W4Mo2Ir3Ag3 (space group Pm), -3% biaxial strain in the (001) plane by optB88-vdW → mean density of states in a window of roughly ±0.4 eV centred on E_F 0.648 states/eV per atom
NaO3Br (space group P213, #198), in the unit cell of NaO3Cl by PBEsol → min. optical phonon freq. at Γ (imag. as negative) 69.80 cm^-1, average high-frequency dielectric constant 3.044, direction-averaged n(0) 1.745, optical birefringence (extraordinary minus ordinary) 0.000; vs lab value: unstrained NaO3Br (cubic, P213): refractive index 1.617 (single crystal, at 579 nm)
orthorhombic LaYO3 (space group Pnma) by r2SCAN → calculated band-gap energy 5.02 eV
trigonal Te, (0001)-plane biaxial strain: -0.75% by PBEsol+D3 → min. optical phonon freq. at Γ (imag. as negative) 81.03 cm^-1
Zn3Cd2MgO6 (space group Cm, #8), uniaxial [001] strain of +1.5% by PBEsol → length of lattice vector a 12.29 Å, b lattice parameter 3.321 Å, c 8.104 Å, mass density 5.648 g/cm^3, average nearest-neighbor distance 2.006 Å, distance from cadmium to the closest atom in its first coordination shell 2.159 Å
wurtzite BN, (10-10) biaxial strain, ε_∥ = +1.5%, ε_⊥ = 0 by GFN1-xTB (tight binding) → calculated band-gap energy 9.10 eV; vs lab value: unstrained BN (phase not stated): band gap 6.4 eV (300 K, indirect)
Ni4Pt3Fe5 (space group Pm, #6), (001)-plane biaxial strain: -2.4% by EAM (force field) → E_strained − E_unstrained 12.78 meV atom⁻¹, avg. in-plane stress (+ = tension) -7.374 GPa
Ba2ZrHfO6 (space group P4/mmm) by HSE06@PBE → calculated band-gap energy 5.09 eV
Ta4HfC5 (space group Immm, #71), uniaxial [001] strain of +0.5% by LAK → mean density of states in a window of roughly ±0.2 eV centred on E_F 0.246 states/eV per atom
HfSSe (space group P-3m1, #164), external pressure of 8 GPa by B3PW91 (remark: doubtful: the step to a band edge, which was taken from another method's bands, may not hold here) → calculated band-gap energy 0.77 eV
Ta2O5 (space group C2/m) by PBE+U → volume 18.4 Å3/atom; vs lab value: Ta2O5 (Pmmm): volume 12.73 Å³/atom (diffraction)
BiAg3 (space group P-6m2, #187) by revPBE → mean density of states in a window of roughly ±0.2 eV centred on E_F 0.363 states/eV per atom, mean Fermi velocity ⟨v_F⟩ 8.923 10⁵ m/s